At the SevenNet-0 (machine-learned potential) level, Cd7SSe2Te4 [Cm] shows a cell volume per atom of 32.9 A^3/atom.

According to PBE, GaInP₂ [Amm2] has a cell volume per atom of 24.0 A^3/atom.

At the PBEsol level, SnSi₄C₅ [I-4m2] ((100)-plane biaxial strain: +3%) shows a cell volume per atom of 11.9 A^3/atom.

According to r2SCAN, Pd₂Pt₂GeSi₃ [Pm] ([001] axis strained uniaxially by +1.5%) has a cell volume per atom of 15.4 A^3/atom.

According to PET-OMat-S (machine-learned potential), TaCrO₄ [Cmmm] has a cell volume per atom of 11.3 A^3/atom.

At the PBEsol level, Ge2Sc2Se2Te3 [Cm] shows a cell volume per atom of 26.0 A^3/atom.

At the SCAN level, cubic BAs shows a cell volume per atom of 13.6 A^3/atom. Experimentally, it has a volume of 13.63 Å³/atom (diffraction).

According to MACE-MPA-0 (machine-learned potential), SnGe₂O₆ [C222] has a cell volume per atom of 18.7 A^3/atom.

According to MACE-MPA-0 (machine-learned potential), L12 NiFe₃ has a cell volume per atom of 11.6 A^3/atom.

According to LDA, HP3-SiS₂ ((001)-plane biaxial strain: -0.75%) has a cell volume per atom of 20.6 A^3/atom. In the lab, unstrained SiS2 (I-42d) shows a volume of 21.34 Å³/atom (diffraction).

At the SevenNet-l3i5 (machine-learned potential) level, GaAlAsSb [P3m1] shows a cell volume per atom of 26.4 A^3/atom.

At the PBEsol level, MoKS₂ [P-1] shows a cell volume per atom of 19.0 A^3/atom.

According to PET-OMAD-S (machine-learned potential), TaRu [P4/mmm] (started as Cmmm) has a cell volume per atom of 15.5 A^3/atom. When TaRu (P4/mmm) is measured, the volume is 15.37 Å³/atom (diffraction).

At the PBEsol level, 10H-SiC [P3m1] shows a cell volume per atom of 10.4 A^3/atom. Experimentally, SiC (P3m1) has a volume of 10.34 Å³/atom (diffraction).

According to PBE+U, RbVOF4 [Pnma] has a cell volume per atom of 17.3 A^3/atom.

At the PBEsol level, Al₄Ba [I4/mmm] (pressure: 4 GPa) shows a cell volume per atom of 21.6 A^3/atom.

According to LDA, TaSrO₂Se [P4/mmm] has a cell volume per atom of 16.7 A^3/atom.

At the r2SCAN level, AlSc₂N₃ [Immm] ((001)-plane biaxial strain: +1%) shows a cell volume per atom of 10.6 A^3/atom.

According to PBEsol, Cu₅Tl₃O₄ [C2] has a cell volume per atom of 17.6 A^3/atom.

At the PBEsol level, Sr2HfNbO6 [Pmmm] shows a cell volume per atom of 13.4 A^3/atom.

According to r2SCAN, hexagonal GaPtMn (spin polarisation off) has a cell volume per atom of 13.6 A^3/atom. In the lab, GaPtMn (P63/mmc) shows a volume of 15.08 Å³/atom (diffraction).

At the PET-OMat-S (machine-learned potential) level, Ti₄HfC₂N₃ [Imm2] shows a cell volume per atom of 10.3 A^3/atom.

At the PBE level, Hf2WTiO8 [C2/m] (+1.6% biaxial strain in the (010) plane) shows a cell volume per atom of 12.3 A^3/atom.

According to PET-OMat-S (machine-learned potential), beta′-RuNb ([110] axis strained uniaxially by +2.4%) has a cell volume per atom of 16.2 A^3/atom. When unstrained RuNb (P4/mmm) is measured, the volume is 15.88 Å³/atom (diffraction).

At the PET-MAD-S 1.6 (machine-learned potential) level, SnGe [F-43m] shows a cell volume per atom of 29.1 A^3/atom.

According to PBE, ScBN₂ [P3m1] has a cell volume per atom of 10.3 A^3/atom.

At the optB88-vdW level, Sn₂SeCTe₅ [P3m1] shows a cell volume per atom of 30.1 A^3/atom.

At the PBE level, Ge3Si [P-4m2] shows a cell volume per atom of 22.8 A^3/atom.

At the PBEsol level, Al₆PAs₂Sb₃ [Pm] shows a cell volume per atom of 25.4 A^3/atom.

At the PBEsol level, HfTi2NiSi4 [Pm] (+1.5% biaxial strain in the (100) plane) shows a cell volume per atom of 15.0 A^3/atom.

According to MACE-MPA-0+D3(BJ) (machine-learned potential), InAl₃As₄ [P-43m] ([110] axis strained uniaxially by -1%) has a cell volume per atom of 24.0 A^3/atom.

At the PBEsol level, CuCr₃N [Pm-3m] shows a cell volume per atom of 10.5 A^3/atom.